DFT results

| Formula | Symmetry | System | Theory | Remark | Highest Γ-point phonon frequency [1/cm] | measured |
|---|---|---|---|---|---|---|
| MgLuNO | P4/mmm | - | DFT-PBEsol | without LO-TO splitting | 523 | - |
| Ti2Sn3C5 | P3m1 | - | PET-MAD-S 1.6 (machine-learned potential) | without LO-TO splitting | 687 | - |
| Sc2ZrIn | P4/mmm | -1% biaxial strain in the (001) plane | DFT-HSE06 | without LO-TO splitting | 206 | - |
| Cd<sub>3</sub>ZnS<sub>3</sub>Se | P3m1, #156 | - | DFT-r2SCAN | without LO-TO splitting | 322 | - |
| InAgSn8 | C222 | - | MACE-MPA-0 (machine-learned potential) | without LO-TO splitting | 125 | - |
| Y<sub>3</sub>AlN | Pm-3m, #221 | - | PET-OMAD-S (machine-learned potential) | without LO-TO splitting | 416 | - |
| Sc<sub>2</sub>AsN | P4/mmm, #123 | - | DFT-r2SCAN | without LO-TO splitting | 392 | - |
| MgGa2SnN4 | Pmm2 | - | DFT-PBEsol | without LO-TO splitting | 679 | - |
| AlSb | P42/mnm | - | DFT-r2SCAN | without LO-TO splitting | 330 | AlSb (F-43m): highest zone-centre phonon = 319 cm⁻¹ (infrared reststrahlen reflectivity) |
| ScMo<sub>2</sub>B<sub>6</sub> | P6/mmm, #191 | - | PET-OMat-S (machine-learned potential) | without LO-TO splitting | 868 | - |
| AlB2-type ScB<sub>2</sub> | P6/mmm, #191 | +0.8% biaxial strain in the (0001) plane | DFT-r2SCAN | without LO-TO splitting | 746 | - |
| Li<sub>2</sub>AgAsS<sub>4</sub> | I-42m, #121 | +4.5% biaxial strain in the (100) plane | DFT-r2SCAN | without LO-TO splitting | 387 | - |
| antiperovskite Sc3InN | Pm-3m | -2% uniaxial strain along [111] | DFT-HSE06 | without LO-TO splitting | 491 | - |
| MgBe<sub>2</sub>SeS<sub>2</sub> | Cc, #9 | -2.4% uniaxial strain along [001] | DFT-PBEsol | without LO-TO splitting | 567 | - |
| Rb<sub>2</sub>InLaI<sub>6</sub> | R3, #146 | at 1 GPa | DFT-PBEsol | without LO-TO splitting | 137 | - |
| MgCdSTe | P3m1, #156 | +1% uniaxial strain along [0001], other dimensions held | HSEsol | without LO-TO splitting | 346 | - |
| TiCo<sub>4</sub>Ga | F-43m, #216 | on the lattice of LuCo4Ga | DFT-PBEsol | doubtful; without LO-TO splitting | 345 | - |
| Ga2AlAs3 | P3m1 | +1.2% biaxial strain in the (0001) plane | DFT-HSE06 | without LO-TO splitting | 380 | - |
| Ba2Sr3Pd | Immm | -2.4% biaxial strain in the (001) plane, other dimensions held | DFT-HSE06 | without LO-TO splitting | 145 | - |
| perovskite LaLuO<sub>3</sub> | - | +2% biaxial strain in the (001) plane | DFT-PBEsol | without LO-TO splitting | 605 | - |
| Cd<sub>2</sub>Sn<sub>2</sub>AsSb<sub>3</sub> | C2, #5 | - | SevenNet-l3i5 (machine-learned potential) | without LO-TO splitting | 185 | - |
| Mg2Pd2Ga | Immm | - | DFT-HSE06 | without LO-TO splitting | 286 | - |
| ZrV<sub>2</sub>S<sub>4</sub>Se<sub>2</sub> | P-3m1, #164 | -0.75% biaxial strain in the (0001) plane | rVV10 | without LO-TO splitting | 366 | - |
| NiCu<sub>3</sub>Mg<sub>2</sub> | P-3m1, #164 | - | DFT-HSE06 | without LO-TO splitting | 263 | - |
| Ba<sub>2</sub>Pt<sub>3</sub>Ga | Pmm2, #25 | - | DFT-r2SCAN | without LO-TO splitting | 217 | - |
| BaPt<sub>2</sub>Ni | R-3m, #166 | - | MACE-MPA-0 (machine-learned potential) | without LO-TO splitting | 193 | - |
| Zn3Se2Te | C222 | - | DFT-r2SCAN | without LO-TO splitting | 216 | - |
| CaMgGe | F-43m, #216 | - | PET-OMat-S (machine-learned potential) | without LO-TO splitting | 214 | - |
| PtAg<sub>3</sub> | Pm-3m, #221 | +3% uniaxial strain along [111], other dimensions held | DFT-PBEsol | without LO-TO splitting | 178 | - |
| TiMoReS<sub>6</sub> | Cm, #8 | at 1.5 GPa | r2SCAN+D3(BJ) | without LO-TO splitting | 434 | - |
| K<sub>2</sub>AuCuSe<sub>2</sub> | C2/m, #12 | - | DFT-r2SCAN | without LO-TO splitting | 312 | - |
| PdSnS4 | C2/m | - | DFT (LDA) | without LO-TO splitting | 339 | - |